We ran PBE on a freestanding sheet of S4TaW (uniaxially strained by +1.5% along a shortest lattice vector) and found that its lattice parameter a is 3.322 Å, its b-axis lattice constant is 5.658 Å, its mean nearest-neighbour (NN) spacing is 2.438 Å, its thickness d from the bottommost to the topmost atom is 3.124 Å, its smallest first-neighbour distance of tungsten is 2.424 Å and its maximum distance from W to its first-shell neighbors is 2.444 Å.

When Co2Hf (space group #227) is calculated with PET-OMat-S (machine-learned potential), the volume per atom is 13.5 Å3/atom. In experiments on it, the volume is 13.68 Å³/atom (diffraction).

When ordered Sn0.5Ge0.5Se (space group #166) (-2.4% (0001) biaxial strain) is calculated with CHGNet 0.3.0 (machine-learned potential), the volume per atom is 24.7 Å3/atom.

When Ge3Si3N8 (space group Pm) (+2% biaxial strain in the (100) plane) is calculated with PET-MAD-S 1.6+D3(BJ) (machine-learned potential), the ΔE vs. the undeformed cell is 11.19 meV atom⁻¹ and the average of the two in-plane principal stresses (tension taken as positive) is 7.830 GPa.